Ru$_{4}$ThSi$_{6}$ (I$\bar{4}$2m) was studied in r²SCAN+rVV10, where its ΔH$_{f}$ equals -0.63 eV per atom.
AlYLiPN$_{4}$ (I$\bar{4}$) was studied in HSE06 hybrid DFT, where its theoretical minimum vertical gap between the valence and conduction bands equals 4.88 eV and its theoretical band gap with SOC equals 4.66 eV.
Within r2SCAN meta-GGA, Zr$_{2}$ScNaN$_{4}$ (R$\bar{3}$m) is found to have a V/N of 12.5 Å3/atom.
Within HSE06 hybrid DFT, boron monophosphide (BP) (P6$_{3}$mc) is found to have a V/N of 11.6 Å3/atom. Measurements on BP (F-43m) find a volume of 11.68 Å³/atom (diffraction).